Simulation summary

tetragonal SrAgF4 (I4/mcm), lattice parameters set to CaAgF4 values / r2SCAN+SOC / calculated band gap: 0.00 eV
tetragonal Co2AlGe (P4/mmm), lattice parameters set to Co2AlSi values / r²SCAN / magnetic moment: 0.32 μB per atom
trigonal In4NP3 (P3m1) / vdW-DF / volume: 25.3 A^3/atom
tetragonal LaCo2Ga2 (I4/mmm) / PBEsol+DMFT / long-time d-shell moment in the paramagnet (maximum over sites): 0.168 μ_B / largest instantaneous d-electron local moment: 1.455 μ_B / quasiparticle mass enhancement: 1.320
cubic TaAgCo4 (F-43m), lattice parameters set to TaRhCo4 values / r²SCAN (remark: doubtful) / lowest zone-center optical phonon frequency (negative if imaginary): -135.5 1/cm
trigonal TiZrPtSe6 (P312) / optB88-vdW / hole conductivity effective mass (directional harmonic mean): 0.343 m₀
Li2MgGeSe4 (I-4) / r²SCAN / orientationally averaged electronic relative permittivity εr,∞: 4.801 / n∞ (orientational average): 2.191 / optical birefringence (extraordinary minus ordinary): 0.073
TiRu4 (I4/m) / GGA-PBEsol / ρλ figure of merit for basal-plane transport: 7.100 10⁻¹⁶ Ω m² / ρ × λ parallel to the c axis: 5.492 10⁻¹⁶ Ω m² / Poisson's ratio (Hill): 0.309 / longitudinal wave velocity of the polycrystalline aggregate: 6.352 km/s / S-wave velocity of the polycrystalline material: 3.340 km/s / ΘD (elastic): 463.6 K
cubic ScPdCoGa (F-43m) / SevenNet-0 (machine-learned potential) (remark: not the ground state; without LO-TO splitting) / maximum zone-center phonon frequency (no LO-TO splitting): 187 1/cm
BaTiS3 (Cmmm) / GGA-PBEsol (remark: without LO-TO splitting) / maximum zone-center phonon frequency (no LO-TO splitting): 356 1/cm [measured: BaTiS3 (hexagonal room-temperature phase, P63cm): highest zone-centre phonon = 385 cm⁻¹ (300 K, polarized Raman)]
trigonal ZnCd5S2Te4 (P3m1) / HSE / calculated band gap: 1.06 eV
orthorhombic Ta3AsP2 (Fdd2) / GAM / E_f: -0.46 eV per atom